| Formula | Symmetry | Functional | Bulk modulus [GPa] | measured |
|---|---|---|---|---|
| Zr₄Zn₂O | #12 | r2SCAN meta-GGA | 131 | - |
| Y₅BiP₆ | #12 | r2SCAN meta-GGA | 89 | - |
| YSc2Pd4Zn | R-3m | r2SCAN meta-GGA | 95 | - |
| Sc6Pt5In | Cmmm | r2SCAN meta-GGA | 130 | - |
| BaZnInGa₂ | #44 | r2SCAN meta-GGA | 50 | - |
| La₂YP₃ | #139 | r2SCAN+rVV10 | 81 | - |
| Hf₂AuSb₃ | #115 | r2SCAN meta-GGA | 107 | - |
| Ba₃RhCu | #11 | r2SCAN meta-GGA | 17 | - |
| Sr₁₁Ge₄N₆ | #125 | r2SCAN meta-GGA | 47 | - |
| U₃NiRu₂Al₃ | #189 | r2SCAN meta-GGA | 132 | - |
| ScMoAl | Amm2 | r2SCAN meta-GGA | 126 | - |
| Ca₄AgSnN₂ | #38 | r2SCAN meta-GGA | 52 | - |
| Li₃Ag₂Ge₃ | #224 | r2SCAN meta-GGA | 65 | - |
| Ca₂Rh₄GaSn₃ | #115 | r2SCAN meta-GGA | 107 | - |
| ScCrRh₄Al₂ | #123 | r2SCAN meta-GGA | 191 | - |
| Ti₅VC₆ | #12 | r2SCAN meta-GGA | 273 | - |
| ordered Y₄Sn₂.₅Ge₀.₅ | #82 | r2SCAN meta-GGA | 64 | - |
| AgSnNb₂S₄ | #164 | r2SCAN meta-GGA | 84 | - |
| VNi₂Rh₆ | #12 | r2SCAN meta-GGA | 248 | - |
| ordered Sr₀.₅Ca₁.₅Zn | #99 | r2SCAN meta-GGA | 24 | - |
| HfTiO4 | I41md | r2SCAN meta-GGA | 228 | HfTiO4 (columbite-type (alpha-PbO2), disordered cations, Pbcn): bulk modulus = 147 GPa (ceramic, 300 K, high-pressure x-ray diffraction) |
| Zr₂S₃ | #12 | r2SCAN meta-GGA | 84 | - |
| Sc₃Pd₂ | #127 | r2SCAN meta-GGA | 100 | - |
| tantalum trisulfide (TaS₃) | #12 | r2SCAN+rVV10 | 41 | - |
| K2SmP2S7 | C2 | r2SCAN+rVV10 | 19 | - |
| alpha-Ta5Si3 | I4/mcm | r2SCAN meta-GGA | 230 | - |
| ZrFe₄P₁₂ | #204 | r2SCAN meta-GGA | 171 | - |
| strontium zinc niobate (Sr₃ZnNb₂O₉) | #164 | r2SCAN meta-GGA | 157 | - |
| CsH₅I₂O₆F₄ | #14 | r2SCAN meta-GGA | 19 | - |
| iron(III) selenate (Fe₂(SeO₄)₃) | #14 | r2SCAN+U | 52 | - |
| Pt₉Al₂Sb | #123 | r2SCAN meta-GGA | 234 | - |
| Mg₄HfAu₅ | #123 | r2SCAN meta-GGA | 99 | - |